Computed values

## CsDyZnSe₃ in Cmcm
r²SCAN+rVV10 results
remark: 4f levels left out
band-gap shift per unit pressure: -71.8 meV/GPa
calculated dE_g/d ln V: 2.02 eV
calculated volume deformation potential of the minimum direct band gap: 0.27 eV
bulk modulus: 28.2 GPa

## K6MnTe4 in P63mc
r²SCAN+rVV10 results
band-gap shift per unit pressure: 0.4 meV/GPa
calculated dE_g/d ln V: -0.01 eV
calculated volume deformation potential of the minimum direct band gap: 0.08 eV
relative change in magnetic moment per unit volumetric strain, (dM/M)/(dV/V): 0.02
bulk modulus: 16.2 GPa

## InVSbO₆ in C2/c
r²SCAN+U results
band-gap shift per unit pressure: -6.1 meV/GPa
calculated dE_g/d ln V: 1.02 eV
calculated volume deformation potential of the minimum direct band gap: 1.34 eV
relative change in magnetic moment per unit volumetric strain, (dM/M)/(dV/V): 0.36
bulk modulus: 167 GPa

## C₁₁H₁₈N₂O₂ in P1̄
r²SCAN+rVV10 results
band-gap shift per unit pressure: -86.0 meV/GPa
calculated dE_g/d ln V: 1.00 eV
calculated volume deformation potential of the minimum direct band gap: 0.63 eV
bulk modulus: 11.6 GPa

## CaAg₅SbO₆ in P3̄1c
r2SCAN results
band-gap shift per unit pressure: 15.9 meV/GPa
calculated dE_g/d ln V: -1.76 eV
calculated volume deformation potential of the minimum direct band gap: -1.76 eV
bulk modulus: 111 GPa

## AlMoSbO₆ in P3̄1c
r2SCAN results
band-gap shift per unit pressure: -1.9 meV/GPa
calculated dE_g/d ln V: 0.44 eV
calculated volume deformation potential of the minimum direct band gap: 0.40 eV
relative change in magnetic moment per unit volumetric strain, (dM/M)/(dV/V): 0.20
bulk modulus: 227 GPa

## BiSF in P6₃mc
r2SCAN results
band-gap shift per unit pressure: 15.7 meV/GPa
calculated dE_g/d ln V: -0.66 eV
calculated volume deformation potential of the minimum direct band gap: 1.53 eV
bulk modulus: 42.5 GPa

## Tb₂SnS₅ in Pbam
r2SCAN results
remark: 4f levels left out
band-gap shift per unit pressure: 8.5 meV/GPa
calculated dE_g/d ln V: -0.72 eV
calculated volume deformation potential of the minimum direct band gap: -1.03 eV
bulk modulus: 84.4 GPa

## K₂Cu(CO₃)₂ in Fdd2
r2SCAN results
band-gap shift per unit pressure: 38.4 meV/GPa
calculated dE_g/d ln V: -1.13 eV
calculated volume deformation potential of the minimum direct band gap: -1.61 eV
relative change in magnetic moment per unit volumetric strain, (dM/M)/(dV/V): 0.00
bulk modulus: 29.4 GPa

## CaTi(PO₄)₂ in C2/c
r2SCAN results
band-gap shift per unit pressure: 7.8 meV/GPa
calculated dE_g/d ln V: -0.56 eV
calculated volume deformation potential of the minimum direct band gap: -0.40 eV
bulk modulus: 72.5 GPa

## K7(P6O18)(NO3)·H2O in P1
r2SCAN results
band-gap shift per unit pressure: 6.2 meV/GPa
calculated dE_g/d ln V: -0.17 eV
calculated volume deformation potential of the minimum direct band gap: -0.09 eV
bulk modulus: 28.0 GPa

## GeV₄S₈ in I4̄m2
r2SCAN results
band-gap shift per unit pressure: -17.0 meV/GPa
calculated dE_g/d ln V: 1.08 eV
calculated volume deformation potential of the minimum direct band gap: 0.99 eV
relative change in magnetic moment per unit volumetric strain, (dM/M)/(dV/V): 1.31
bulk modulus: 63.3 GPa
measured: GeV4S8 (F-43m): bulk modulus 105 GPa (give or take 4, at room temperature, by x-ray diffraction under pressure, on a powder)